{"formula": "Zr2WVC4", "sg": "R3m", "case": "(11-20) surface, thickness t = 4.7 Å", "xc": "DFT-r2SCAN", "theoretical E_gap [eV]": 0.00}
{"formula": "Ag2ZrCl6", "sg": "R-3", "case": "(0001) surface, thickness t = 17.5 Å", "xc": "DFT-HSE06", "theoretical E_gap [eV]": 3.95}
{"formula": "Nb4C2SiGe", "sg": "P-6m2", "case": "(11-20) surface, thickness t = 4.8 Å", "xc": "HISS", "theoretical E_gap [eV]": 0.00}
{"formula": "AuAg8", "sg": "I4/mmm", "case": "(110) surface, thickness t = 18.2 Å", "xc": "r2SCAN+SOC", "theoretical E_gap [eV]": 0.00}
{"formula": "Y2Ni2Se", "sg": "R-3m", "xc": "DFT (LDA)", "theoretical E_gap [eV]": 0.00}
{"formula": "Ba6Au2Al", "sg": "Fmmm", "case": "(100) surface, thickness t = 5.7 Å", "xc": "HISS", "theoretical E_gap [eV]": 0.00}
{"formula": "Ta5RhPt4", "sg": "P4/mmm", "case": "(101) surface, 11.1 Å film", "xc": "DFT-HSE06", "theoretical E_gap [eV]": 0.00}
{"formula": "Hf2TaSe6", "sg": "C2/m", "xc": "DFT (LDA)", "theoretical E_gap [eV]": 0.00}
{"formula": "Sr4MgZnSb3As", "sg": "Cm", "xc": "M06-SX", "theoretical E_gap [eV]": 1.28}
{"formula": "Pb3Sn2SSe4", "sg": "I4/mmm", "case": "(100) surface, 4.2 Å film", "xc": "HSEsol", "theoretical E_gap [eV]": 1.89}
{"formula": "IrCo3Ni2", "sg": "P3m1", "case": "(11-20) surface, 3.8 Å film", "xc": "DFT-r2SCAN", "theoretical E_gap [eV]": 0.00}
{"formula": "YFeF6", "sg": "C2/m", "xc": "HISS", "theoretical E_gap [eV]": 6.26}
{"formula": "Sc3Ru2Co", "sg": "P4/mmm", "case": "(110) surface, thickness t = 8.9 Å", "xc": "DFT-PBEsol", "theoretical E_gap [eV]": 0.00}
{"formula": "Na2PtS2", "sg": "Immm", "case": "(010) surface, thickness t = 6.6 Å", "xc": "DFT-PBEsol", "theoretical E_gap [eV]": 1.36}
{"formula": "Ir4CuAl5", "sg": "P4/mmm", "case": "(110) surface, thickness t = 4.2 Å", "xc": "DFT-PBEsol", "theoretical E_gap [eV]": 0.00}
{"formula": "In5P2As3", "sg": "I-4m2", "case": "(100) surface, thickness t = 6.4 Å", "measured": "In5P2As3 (alloy, F-43m): band gap = 0.79 eV (film, 77 K, photoluminescence)", "xc": "DFT-r2SCAN", "theoretical E_gap [eV]": 0.75}
{"formula": "TiMoC", "sg": "R3m", "xc": "DFT-HSE06", "theoretical E_gap [eV]": 0.00}
{"formula": "AgAs2", "sg": "P2_1/c", "xc": "sX-LDA", "theoretical E_gap [eV]": 0.74}
{"formula": "KCdBiCl6", "sg": "P312", "case": "(11-20) surface, 3.5 Å film", "xc": "AM05", "theoretical E_gap [eV]": 2.62}
{"formula": "Ge3SiC4", "sg": "Cm", "case": "(010) surface, thickness t = 9.8 Å", "xc": "DFT (LDA)", "theoretical E_gap [eV]": 0.00}
{"formula": "TiRh2Al", "sg": "I4/mmm", "xc": "DFT-HSE06", "theoretical E_gap [eV]": 0.00}
{"formula": "TiIrPdCu", "sg": "F-43m", "case": "(110) surface, thickness t = 4.3 Å", "xc": "HSE12s", "theoretical E_gap [eV]": 0.00}
{"formula": "AlSnS2", "sg": "I4/mcm", "case": "(100) surface, thickness t = 15.6 Å", "xc": "v2-sregTM", "theoretical E_gap [eV]": 0.00}
{"formula": "Cu2SiS3", "sg": "Cmc2_1", "case": "(100) surface, thickness t = 16.2 Å", "measured": "bulk Cu2SiS3 (Cc): band gap = 2.56 eV (powder)", "xc": "HSEsol", "theoretical E_gap [eV]": 2.67}
{"formula": "NaCuCd4In2S8", "sg": "Amm2", "xc": "DFT-r2SCAN", "theoretical E_gap [eV]": 0.79}
{"formula": "TiTa2C2", "sg": "C2/c", "case": "(110) surface, thickness t = 17.7 Å", "xc": "DFT-HSE06", "theoretical E_gap [eV]": 0.00}
{"formula": "GeSi5C2", "sg": "P3m1", "case": "(11-20) surface, thickness t = 8.4 Å", "xc": "DFT-HSE06", "theoretical E_gap [eV]": 0.35}
{"formula": "Y4Rh2Au", "sg": "R-3m", "xc": "DFT-HSE06", "theoretical E_gap [eV]": 0.00}
{"formula": "Al2Co2Ni2CuAg", "sg": "Cmmm", "xc": "HSE03", "theoretical E_gap [eV]": 0.00}
{"formula": "rubidium tin trichloride", "sg": "P2_1/m", "case": "(100) surface, thickness t = 22.0 Å", "xc": "HSEsol", "theoretical E_gap [eV]": 3.98}
{"formula": "Ga2GeO5", "sg": "Cmcm", "xc": "HISS", "theoretical E_gap [eV]": 5.67}
{"formula": "LaPtAuAl5", "sg": "Imm2", "case": "(100) surface, thickness t = 8.3 Å", "xc": "r2SCAN+rVV10", "theoretical E_gap [eV]": 0.00}